{"formula": "Pb2SSe", "sg": "P4/mmm", "case": "+3% uniaxial strain along [001], other dimensions held", "xc": "PBEsol", "remark": "doubtful: the gap is so narrow that the bands may be crossed or inverted", "calculated Eg [eV]": 0.14, "lab value": "unstrained PbS0.5Se0.5 (alloy, Fm-3m): band gap = 0.33 eV (300 K)"}